Rb3Sb2Br9 (P-3m1): calculated and measured properties

### Lattice constant a
| source | value | notes |
|---|---|---|
| PBE0 | 7.987 Å | calculated |
| PBE+D3 | 7.787 Å | calculated |
| vdW-DF2 | 7.995 Å | calculated |
| HSE06+D3 | 7.694 Å | calculated |
| DFT (PBE) | 8.024 Å | calculated |
| r2SCAN+D3 | 7.766 Å | calculated |
| revPBE+D3 | 7.827 Å | calculated |
| DFT-LDA | 7.535 Å | calculated |
| HSE06 hybrid DFT | 7.979 Å | calculated |
| RPBE | 8.347 Å | calculated |
| r2SCAN meta-GGA | 7.869 Å | calculated |
| DFT (PBEsol) | 7.759 Å | calculated |
| r2SCAN0 | 7.865 Å | calculated |
| BLYP | 8.283 Å | calculated |
| measured | 7.939 Å | diffraction |

### Band gap
| source | value | notes |
|---|---|---|
| HSE06 hybrid DFT | 2.33 eV | calculated |
| PBEsol-1/2, on the r2SCAN+rVV10 structure | 2.82 eV | calculated |
| GLLB-SC, on the r2SCAN+rVV10 structure | 2.85 eV | calculated |
| r2SCAN meta-GGA | 2.07 eV | calculated |
| rev-vdW-DF2 | 1.77 eV | calculated |
| DFT (PBEsol) | 1.70 eV | calculated |
| HSEsol | 2.29 eV | calculated |
| PBE0 | 3.13 eV | calculated |
| G₀W₀@r2SCAN, on the r2SCAN+rVV10 structure | 3.13 eV | calculated |
| optB88-vdW | 1.79 eV | calculated |
| BLYP | 2.14 eV | calculated |
| HSE06, on the r2SCAN+rVV10 structure | 2.33 eV | calculated |
| HSE06, corrected for spin-orbit coupling | 2.30 eV | calculated |
| DFT (PBE) | 1.94 eV | calculated |
| measured | 2.48 eV | optical gap |

### Lattice constant c
| source | value | notes |
|---|---|---|
| PBE0 | 9.749 Å | calculated |
| BEEF-vdW | 9.945 Å | calculated |
| rev-vdW-DF2 | 9.643 Å | calculated |
| vdW-DF-cx | 9.626 Å | calculated |
| DFT (PBE) | 9.833 Å | calculated |
| DFT (PBEsol) | 9.589 Å | calculated |
| RPBE | 10.2 Å | calculated |
| DFT-LDA | 9.415 Å | calculated |
| rVV10 | 9.696 Å | calculated |
| HSE06 hybrid DFT | 9.749 Å | calculated |
| optB88-vdW | 9.661 Å | calculated |
| MS2 | 9.723 Å | calculated |
| r2SCAN meta-GGA | 9.7 Å | calculated |
| vdW-DF3-opt2 | 9.6 Å | calculated |
| measured | 9.718 Å | diffraction |

### Volume
| source | value | notes |
|---|---|---|
| HSEsol | 35.97 Å³/atom | calculated |
| optB86b-vdW | 35.73 Å³/atom | calculated |
| r2SCAN0 | 36.99 Å³/atom | calculated |
| DFT (PBE) | 39.23 Å³/atom | calculated |
| optB88-vdW | 36.11 Å³/atom | calculated |
| PBE0 | 38.47 Å³/atom | calculated |
| HSE06+D3 | 34.91 Å³/atom | calculated |
| vdW-DF3-opt2 | 35.4 Å³/atom | calculated |
| B3LYP | 41.3 Å³/atom | calculated |
| DFT (PBEsol) | 35.71 Å³/atom | calculated |
| AM05 | 38.38 Å³/atom | calculated |
| DFT-LDA | 33.07 Å³/atom | calculated |
| HSE06 hybrid DFT | 38.42 Å³/atom | calculated |
| r2SCAN meta-GGA | 37.16 Å³/atom | calculated |
| measured | 37.89 Å³/atom | diffraction |